First-principles data

compound; space group; system; method; remark; result; expt.
ordered CdSe0.5Te0.5; R3m, No. 160; +3% equibiaxial strain in (0001); PET-OMat-S+D3(BJ) (machine-learned potential); -; "strain energy Es 12.51 meV per atom; avg. in-plane stress (+ = tension) 2.050 GPa"; -
ordered Sn0.5Si0.5O2; C2, No. 5; -; PET-OMat-S+D3(BJ) (machine-learned potential); -; volume 18 Å³/atom; -
ZrGeO4; P-421m; -; r2SCAN; -; average electron effective mass 0.81 m0; -
Hf2Ta3N5; R-3m; -; MACE-MPA-0 (machine-learned potential); -; "VRH shear modulus G 75.46 GPa; modulus of elasticity (Hill average) 209.8 GPa; elastic tensor component C11 419.3 GPa; elastic tensor component C12 267.4 GPa; elastic tensor component C13 277.5 GPa; elastic tensor component C33 382.9 GPa"; -
In6Al2N7Sb; Cm; -; PET-OMat-S (machine-learned potential); -; "VRH shear modulus G 35.95 GPa; modulus of elasticity (Hill average) 95.98 GPa"; -
ZrSiS; P4/nmm; +1% biaxial strain in the (001) plane; MACE-MPA-0 (machine-learned potential); without LO-TO splitting; highest phonon wavenumber at q = 0 (without LO–TO splitting) 319 cm⁻¹; unstrained ZrSiS (tetragonal PbFCl-type, P4/nmm): highest zone-centre phonon = 347 cm⁻¹ (single crystal, 300 K, Raman spectroscopy)
SrMgSi; P4/nmm, No. 129; -; r2SCAN; -; lowest Γ-point phonon frequency excluding acoustic modes (imaginary reported as negative) 99.62 cm⁻¹; -
ScLuO3; R-3c, No. 167; -; r2SCAN; -; mh* (harmonic average over directions) 0.875 m0; -